DFT results

| compound | symmetry | case | functional | remark | result | observed |
|---|---|---|---|---|---|---|
| Ruddlesden-Popper ZrBa₂O₄ | - | (1 0 0) facet | the study of adsorption in HSE06 (starting from r²SCAN's structures) | - | adsorption energy of F by HSE06 0.34 eV | - |
| Al₄CoFe₃ | #123 | neutral Co vacancy defect | r2SCAN | - | change of the net moment by a vacancy 1.26 μB | - |
| Ti₃NiBi₂Pb₂O₁₂ | #1 | - | r²SCAN+U+rVV10 | - | computed least direct gap 2.88 eV; computed band gap with spin-orbit coupling 2.53 eV | - |
| Ta4FeSi | P4/mcc | - | r2SCAN | - | shear modulus 124 GPa; Young's modulus 314 GPa | - |
| SnTi₄Sb | #107 | - | r2SCAN | - | net moment 0.00 μB/atom | - |
| NaNbO3 | Pnma | - | HSE06 | - | computed least direct gap 3.63 eV; computed band gap with spin-orbit coupling 3.63 eV | NaNbO3 (Pbcm): smallest direct gap = 4.45 eV (295 K, spectroscopic ellipsometry), band gap = 3.28 eV (approximate) |
| Hf3InN | Cmcm | (130) surface | PBEsol | - | surface energy 1.86 J/m2 | - |
| ordered ZnSe₀.₂₅S₀.₇₅ | #160 | - | HSE06 | - | volume 20.7 Å³/atom | - |
| NaGaS₂O₈ | #12 | (0 0 1) facet | HSE06, as a correction to r²SCAN+rVV10 | - | ionisation energy by HSE06 7.07 eV; electron affinity by HSE06 0.41 eV | - |
| chalcopyrite ZnSiP2 | I-42d | - | DD-r²SCANH with spin-orbit coupling | - | excess of the least direct gap over the band gap by DD-r2SCANH 0.00 eV | - |
| Ge₃TeS₂ | #156 | - | rev-vdW-DF2 | - | density 4.99 g/cm³; energy above competing phases 54 meV/atom | - |
| SrPd2Pt3 | P6/mmm | (20-21) surface | PBEsol | - | surface energy 1.64 J/m2 | - |
| W₂₃MnN₄₈ | #21 | - | r2SCAN | - | volume 20.5 Å³/atom | - |
| Mg₂SrO₃ | #71 | (0 0 1) facet | r2SCAN | - | surface energy 1.17 J/m2 | - |
| ordered Mg₁.₅Hg₀.₅Au | #123 | (0 0 1) facet | r2SCAN | - | surface energy 0.77 J/m2 | - |
| Ta₂SrBa₃O₉ | #194 | (202̄3) facet | r2SCAN | perhaps lowered by a distortion | surface energy 1.00 J/m2 | - |